DFT results

AgInSnSe4 (space group I-4); HSE06+D3; calculated Eg^dir: 1.59 eV; mass density: 5.84 g/cm^3; energy relative to competing phases: 8 meV per atom
TaAlO4 (space group P21/c); HSE06; calculated Eg^dir: 4.01 eV
NaCsS (space group P213); HSE06; calculated Eg^dir: 3.21 eV
BeK4P2 (space group R-3m); PBE; calculated Eg^dir: 1.18 eV
Li5PO (space group Cmc21); HSE06; calculated Eg^dir: 2.79 eV
Lu2O2Se (space group P-3m1); PBE; calculated Eg^dir: 2.13 eV
GeNCl (space group P3m1); HSE06; calculated Eg^dir: 1.86 eV
Mn4O3F4 (space group Fdd2); r2SCAN+U; calculated Eg^dir: 1.40 eV
LiBO2 (space group Pna21); HSE06; calculated Eg^dir: 10.36 eV; vs expt.: LiBO2 (P21/c): optical gap = 7.56 eV (vacuum-UV transmission cutoff)
ilmenite-type ZnSiO3 (space group R-3); PBE; calculated Eg^dir: 3.81 eV
wolframite-type MoNiO4; r2SCAN+U; calculated Eg^dir: 2.55 eV; vs expt.: band gap = 1.7 eV (polycrystal, 295 K, optical reflectance edge)
GaLiH4 (space group I-4); HSE06; calculated Eg^dir: 6.80 eV
CuInAs2S6 (space group P31c); HSE06; calculated Eg^dir: 1.94 eV
CsZnAsSe4 (space group I-4); HSE06; calculated Eg^dir: 2.56 eV
Ta2Hf3O11 (space group Pnna); HSE06; calculated Eg^dir: 4.85 eV; mass density: 9.11 g/cm^3; energy relative to competing phases: 28 meV per atom
Ga2SrP2 (space group R-3m); HSE06; calculated Eg^dir: 0.96 eV
Cd2B2O5 (space group P-1); HSE06; calculated Eg^dir: 4.38 eV
Be2BaSb2 (space group P-3m1); HSE06; calculated Eg^dir: 0.91 eV
MnPS3 (space group C2/m); HSE06; calculated Eg^dir: 3.00 eV; vs expt.: band gap = 3.0 eV (monoclinic)
stibnite Sb2S3 (space group Pnma); HSE06; calculated Eg^dir: 2.01 eV; vs expt.: smallest direct gap = 1.72 eV (single crystal, optical absorption)
LiCsSi2 (space group Fd-3m); HSE06; calculated Eg^dir: 1.17 eV
CsCl-type CsBr (space group Pm-3m); HSE06; calculated Eg^dir: 5.60 eV; vs expt.: band gap = 7.3 eV (CsCl type, mostly low-temperature values)
Fr2GeH6 (space group P63mc); HSE06; calculated Eg^dir: 3.58 eV
LaAg2BiTe4 (space group P2/m); HSE06; calculated Eg^dir: 0.80 eV
AcLuS3 (space group Cmcm); HSE06; calculated Eg^dir: 2.26 eV
ScLuLi2O4 (space group I-4m2); HSE06; calculated Eg^dir: 5.91 eV
CuEr2O4 (space group I4/mmm); HSE06 (remark: 4f levels left out); calculated Eg^dir: 3.31 eV
ZrSrO3 (space group Imma); HSE06; calculated Eg^dir: 5.31 eV; mass density: 5.45 g/cm^3; vs expt.: ZrSrO3 (Pnma): density = 5.48 g/cm³
Cs2HgTe2 (space group I4/mmm), no spin; PBE; calculated Eg^dir: 1.65 eV
Al2TlPS6 (space group I422); r2SCAN; calculated Eg^dir: 3.20 eV
α-PbO2-type SnO2 (space group Pbcn); HSE06; calculated Eg^dir: 3.13 eV; vs expt.: SnO2 (Pbcn): band gap = 3.74 eV (film, optical transmission)
CuCs2AsSe4 (space group Fddd); HSE06; calculated Eg^dir: 1.37 eV